DFT-r2SCAN predicts that MgYAuGa [F-43m] has an a of 6.880 Å, a crystal density of 7.748 g/cm³ and a ⟨dNN⟩ of 2.979 Å.

DFT-r2SCAN gives Ba3In2O6 [I4/mmm] an a of 4.203 Å, a c-axis length of 21.65 Å, a crystal density of 6.406 g/cm³ and a ⟨dNN⟩ of 2.253 Å. Experiment gives it a = 4.187, c = 21.704 Å (diffraction).

DFT-r2SCAN predicts that Ga4Se3S5 [P1] (+1.2% biaxial strain in the (001) plane) has an a of 6.577 Å, a unit cell dimension b of 7.415 Å, a c-axis length of 7.484 Å, a crystal density of 3.845 g/cm³, a ⟨dNN⟩ of 2.272 Å and a smallest first-neighbour distance of gallium of 2.195 Å.

DFT-r2SCAN predicts that Cs2TlInTe2 [Pm] has an a of 6.600 Å, a unit cell dimension b of 4.910 Å, a c-axis length of 16.96 Å, a crystal density of 5.075 g/cm³, a ⟨dNN⟩ of 3.344 Å and an interaxial angle β in the conventional cell of 90.07 degrees.

DFT-r2SCAN predicts that Mg2ZnC3N6 [C2/m] (at 16 GPa) has an a of 5.310 Å, a unit cell dimension b of 9.287 Å, a c-axis length of 4.655 Å, a crystal density of 3.473 g/cm³, a ⟨dNN⟩ of 1.429 Å and a smallest first-neighbour distance of nitrogen of 1.212 Å.

r²SCAN+D3(BJ) gives ZnSiN2 [R3m] (at 5 GPa) an a of 3.019 Å, a c-axis length of 15.38 Å, a crystal density of 4.985 g/cm³, a ⟨dNN⟩ of 1.759 Å, a smallest first-neighbour distance of nitrogen of 1.633 Å and a largest N–ligand distance in the first coordination shell of 2.062 Å.

DFT-r2SCAN gives CaV2O6 [C2/m] an a of 10.12 Å, a unit cell dimension b of 3.642 Å, a c-axis length of 7.140 Å, a crystal density of 3.090 g/cm³, a ⟨dNN⟩ of 1.781 Å and an interaxial angle β in the conventional cell of 103.6 degrees. Experimentally, it has a = 10.063, b = 3.674, c = 7.04 Å (powder, synchrotron X-ray diffraction, on the paper's own axes).

DFT-HSE06 predicts that Al3BN2P2 [P-4m2] (+0.8% biaxial strain in the (001) plane) has an a of 3.344 Å, a c-axis length of 9.236 Å, a crystal density of 2.921 g/cm³, a ⟨dNN⟩ of 1.960 Å, a smallest first-neighbour distance of aluminum of 1.930 Å and a largest Al–ligand distance in the first coordination shell of 1.948 Å.

DFT-r2SCAN gives CaLaPdZn2 [Imm2] (+2.4% biaxial strain in the (100) plane) an a of 4.665 Å, a unit cell dimension b of 5.132 Å, a c-axis length of 9.669 Å, a crystal density of 5.970 g/cm³, a ⟨dNN⟩ of 2.793 Å and a smallest first-neighbour distance of lanthanum of 3.092 Å.

DFT-r2SCAN predicts that ScTiAl6 [P-6m2] has an a of 5.666 Å, a c-axis length of 4.698 Å, a crystal density of 3.238 g/cm³ and a ⟨dNN⟩ of 2.787 Å.

DFT-r2SCAN predicts that CuAl2Se3I [Cm] has an a of 13.19 Å, a unit cell dimension b of 3.898 Å, a c-axis length of 7.006 Å, a crystal density of 4.497 g/cm³, a ⟨dNN⟩ of 2.420 Å and an interaxial angle β in the conventional cell of 99.29 degrees.

DFT-r2SCAN predicts that Rb2LiRhBr6 [P-3m1] (+2% uniaxial strain along [11-20]) has an a of 7.380 Å, a c-axis length of 6.422 Å, a crystal density of 4.114 g/cm³, a ⟨dNN⟩ of 2.746 Å, a smallest first-neighbour distance of rubidium of 3.602 Å and a largest Rb–ligand distance in the first coordination shell of 3.767 Å.